Computed values

| crystal | space group | case | method | remark | atomic volume [A^3/atom] | experimental value |
|---|---|---|---|---|---|---|
| InAlPSb | R3m, No. 160 | -3.6% biaxial strain in the (0001) plane | r²SCAN | - | 26 | - |
| LaN2 | C2/c, No. 15 | - | BLYP | - | 16 | - |
| Hf3PbC | Cmcm, No. 63 | - | PBEsol | - | 18 | - |
| SrCaZn2Si2 | P-3m1, No. 164 | - | optB88-vdW | - | 23 | - |
| Co8B3C | P422, No. 89 | - | MS0 | doubtful | 9 | - |
| C40 CrSi2 | P6222, No. 180 | - | r²SCAN | - | 12 | volume 12.02 Å³/atom (diffraction) |
| Sb2O3 | P21/c, No. 14 | -3.6% biaxial strain in the (010) plane | HSE06+D3(BJ) | doubtful: it relaxed to a cell whose proportions differ from the given one's by over 8% | 16 | unstrained Sb2O3 (Fd-3m): volume 17.34 Å³/atom (diffraction) |
| Ni3Cu2Ga | P2/m | - | HSE06 | doubtful: it relaxed to a cell whose proportions differ from the given one's by over 8% | 11 | - |
| RhTeS2 | C2/m, No. 12 | +2.4% biaxial strain in the (001) plane | LDA | - | 21 | - |
| Ge5Si | P3m1, No. 156 | +1.6% uniaxial strain along [0001] | GFN1-xTB (tight binding) | - | 24 | - |
| CuAgGe2N2O2 | Pm, No. 6 | - | HSE06 | - | 14 | - |
| Co2InGe2 | C2/m, No. 12 | - | r²SCAN | - | 15 | - |